Calculated properties

We ran Tersoff (force field) on Ge7Si (P-4m2) (-0.8% biaxial strain in the (001) plane) and found that its strain-induced change in total energy is 1.388 meV atom⁻¹ and its average of the two in-plane principal stresses (tension taken as positive) is -1.263 GPa.
We ran DFT-PBEsol on Ga5As2Sb3 (R3m, #160) (biaxial ε_∥ = +1.5%, (0001) plane) and found that its calculated energy band gap is 0.00 eV.
When L12 Ni3Fe (biaxial ε_∥ = +4.5%, (111) plane) is calculated with DFT-r2SCAN, the D(E) averaged from about 0.2 eV below to about 0.2 eV above E_F is 0.589 states/eV per atom, the spin polarization P close to the Fermi level is -56.20 %, the largest atomic spin magnetic moment is 3.248 μB, the strain-induced change in total energy is 53.83 meV atom⁻¹ and the average of the two in-plane principal stresses (tension taken as positive) is 15.80 GPa. When unstrained Ni3Fe (Pm-3m) is measured, the ordered moment is 2.97 μB (for Fe, neutron diffraction).
We ran PET-OMat-S (machine-learned potential) on AlInB8P6Sb4 (Pm, #6) (uniaxial strain ε = +2% along [010]) and found that its strain-induced change in total energy is 3.308 meV atom⁻¹ and its uniaxial tensile stress (negative in compression) is 3.238 GPa.
When LaCoNiGa5 (C2/m) is calculated with DFT-HSE06, the calculated energy band gap is 0.00 eV.
When CaMnTeSO8 (P3m1) (on the lattice of CaMgTeSO8) is calculated with DFT-HSE06, the total magnetic moment per atom is 0.42 μ_B/atom.
When Ag8Al3Ga3 (Pm) (Pm order with 42% unlike pairs) is calculated with DFT-PBEsol, the D(E) averaged from about 0.4 eV below to about 0.4 eV above E_F is 0.285 states/eV per atom and the E − E(Pm order, 67% unlike pairs) is -0.731 meV atom⁻¹.
We ran DD-RSH-CAM on MgGeO3 (P21/m) and found that its calculated energy band gap is 7.45 eV. In experiments on MgGeO3 (Pbca), the optical gap is 5.68 eV (polycrystal, 295 K, diffuse reflectance).
When Mn2CuC (R-3m, #166) is calculated with PET-OMat-S (machine-learned potential), the V/N is 10.8 Å³ per atom.
When C4H5N3Se5 (P-1) is calculated with rVV10 (remark: without LO-TO splitting), the highest optical phonon frequency at Γ is 3354 cm^-1.
We ran SevenNet-l3i5 (machine-learned potential) on BeSiSb2 (Amm2) and found that its G_H is 22.90 GPa, its E_VRH is 61.01 GPa, its highest Γ-point phonon frequency of the simulation cell is 495.1 cm^-1, its E − E(I-42d ordering) is 47.09 meV atom⁻¹, its Poisson's ratio (Hill) is 0.332 and its polycrystalline longitudinal sound velocity is 4.400 km/s.
We ran DFT-r2SCAN on Pt3NiGe4 (Pm, #6) and found that its D(E) averaged from about 0.2 eV below to about 0.2 eV above E_F is 0.294 states/eV per atom, its G_H is 64.65 GPa, its E_VRH is 170.4 GPa, its Poisson's ratio (Hill) is 0.318, its polycrystalline longitudinal sound velocity is 4.426 km/s and its S-wave velocity of the polycrystalline material is 2.286 km/s.
When Cu2Ag (I4/mmm, #139) is calculated with DFT-PBEsol, the incompressibility is 145 GPa.
We ran DFT-PBEsol on ScGe3O6H3 (R3m, #160) and found that its reciprocal of the direction-averaged inverse hole effective mass is 3.538 m0.
We ran SevenNet-l3i5 (machine-learned potential) on TaMoNiGa5 (Pmm2) and found that its V/N is 15.0 Å³ per atom.
We ran PBEsol+DMFT on Fe4Ir2GaSi (P-4m2, #115) and found that its max. long-lived d moment (PM state) is 2.593 μB and its largest instantaneous d-shell magnetic moment is 2.791 μB.
When CsZn4P3 (R-3m, #166) is calculated with DFT-PBEsol, the G_H is 33.85 GPa, the E_VRH is 84.49 GPa, the second-order elastic constant C11 is 121.5 GPa, the second-order elastic constant C12 is 39.66 GPa and the second-order elastic constant C13 is 23.38 GPa.
We ran PET-OMat-S (machine-learned potential) on Sn3Ge3Si2 (R3m, #160) and found that its V/N is 27.3 Å³ per atom.
We ran DFT-HSE06 on NiAgBi4 (P4/mmm, #123) and found that its D(E) averaged from about 0.2 eV below to about 0.2 eV above E_F is 0.339 states/eV per atom.
When Zr2PdAu3 (P4mm, #99) is calculated with MACE-MPA-0 (machine-learned potential), the lowest q = 0 optical phonon frequency ν_opt (minus sign if imaginary) is 69.48 cm^-1.
We ran PBEsol+DMFT on WMo2O8 (P-3m1) and found that its max. long-lived d moment (PM state) is 0.094 μB, its largest instantaneous d-shell magnetic moment is 1.591 μB and its quasi-particle mass in units of the bare band mass is 1.075.
When Y3Ni2MnAl3 (P-62m) (-2.25% biaxial strain in the (0001) plane, other dimensions held) is calculated with DFT-PBEsol, the total magnetic moment per atom is 0.33 μ_B/atom.
We ran DFT-r2SCAN on CdAl2C (P6_3/mmc, #194) and found that its heat of formation is -0.01 eV atom⁻¹.
When Ag4Cu3Al (I4/mmm, #139) (uniaxial strain ε = +2.4% along [001]) is calculated with DFT-PBEsol, the V/N is 14.5 Å³ per atom.